First-principles data

HSEsol run on rhombohedral BaB2ZrO6 [R-3] finished: computed lowest direct band-gap energy E_dir = 6.111 eV
DFT (PBEsol) run on Ba2HfZrO6 [P4/mmm], -2.4% biaxial strain in the (110) plane finished: strain component in the direction normal to (110) = 1.675 %
DFT (PBEsol) run on hexagonal Ta2NbV3N6 [P-6] finished: V/N = 10 Å³ per atom
rev-vdW-DF2 run on trigonal ScGe2SbTe5 [P3m1] finished: unit-cell edge length a = 4.214 angstrom, lattice constant c = 17.08 angstrom, theoretical density = 6.007 g/cm3, average nearest-neighbor distance = 2.930 angstrom
vdW-DF-C09 run on MgAg2Sc [Fm-3m] finished: C44 = 52.81 GPa, ν (Hill average) = 0.322, aggregate compressional wave velocity VP = 4.574 km/s, transverse sound velocity vt of the polycrystalline aggregate = 2.345 km/s, elastic Debye temperature θD = 295.9 K
DFT (PBEsol) run on cubic Ba2ZrSnO6 [Fm-3m] finished: lowest Γ-point phonon frequency excluding acoustic modes (imaginary reported as negative) = 35.76 cm-1, orientationally averaged electronic relative permittivity εr,∞ = 4.648, n∞ (orientational average) = 2.156, extraordinary minus ordinary refractive index = 0.000
rev-vdW-DF2 run on monoclinic SnMoTe4 [P2/m] finished: mean density of states in a window of roughly ±0.2 eV centred on EF = 0.659 states/eV per atom
DFT (PBE) run on monoclinic Ni3Au3Sn2 [Pm] finished: V/N = 16 Å³ per atom
DFT-LDA run on hexagonal Ti6AlSiC4 [P-6m2] finished: computed E_gap = 0.0 eV
DFT-LDA run on monoclinic Ga4ScAlN6 [Cm] finished: computed E_gap = 2.4 eV
DFT (PBE) run on cubic RuFe [Pm-3m] finished: V/N = 13 Å³ per atom
PET-OMAD-S (machine-learned potential) run on tetragonal In2AsP [P-4m2], -1.2% biaxial strain in the (001) plane finished: total energy per atom referenced to zero strain = 1.981 meV atom⁻¹, average in-plane normal stress (+ tensile, − compressive) = -0.979 GPa
DFT (PBEsol) run on TiSnSe4, atomically thin sheet, +0.75% biaxial strain in its plane finished: workfunction = 5.7 eV
DFT (PBEsol) run on BaCaPd4Sb4 [I4/mmm], on the lattice of BaCaPd4As4 finished: mean density of states in a window of roughly ±0.2 eV centred on EF = 0.298 states/eV per atom
DFT (PBE) run on monoclinic Ga5AlAs6 [Cm] finished: me* = 0.03 m₀
DFT (PBE) run on trigonal dilithium hexafluorozirconate finished: unit-cell edge length a = 5.045 angstrom, lattice constant c = 4.698 angstrom, theoretical density = 3.514 g/cm3, average nearest-neighbor distance = 2.041 angstrom; vs observed: a = 4.98, c = 4.66 Å (diffraction)
PBE+D3(BJ) run on tetragonal LiCdPO4 [I-4] finished: directionally averaged hole effective mass (harmonic mean) = 3.887 m₀
DFT (PBEsol) run on orthorhombic MoPt2Si3 [Pmc2_1] finished: longest center-to-vertex distance in the Mo coordination polyhedron = 2.913 angstrom
DFT (PBE) run on tetragonal TiWSe5 [I4mm], on the lattice of HfWSe5 finished: mean density of states in a window of roughly ±0.2 eV centred on EF = 0.685 states/eV per atom
DFT (PBEsol) run on tetragonal LuCoMnSi2 [I-4m2] finished: net magnetization = 0.2 Bohr magnetons per atom
DFT (PBE) run on Mg3ZnO4 [Imm2], -2% uniaxial strain along [100] finished: me* = 0.31 m₀
GW (G0W0@PBE) run on zinc-blende MgSe [F-43m] finished: computed E_gap = 4.2 eV; vs observed: band gap 4.05 eV (zinc blende, 300 K)
WC run on rhombohedral AuYTe2 [R3m] finished: mean carrier speed at the Fermi energy = 1.999 10⁵ m/s
DFT (PBE) run on trigonal InAlNSb [P3m1] finished: unit-cell edge length a = 3.940 angstrom, lattice constant c = 6.609 angstrom, theoretical density = 5.188 g/cm3, average nearest-neighbor distance = 2.175 angstrom, minimum first-shell coordination distance d_min of N = 1.872 angstrom, longest center-to-vertex distance in the N coordination polyhedron = 1.872 angstrom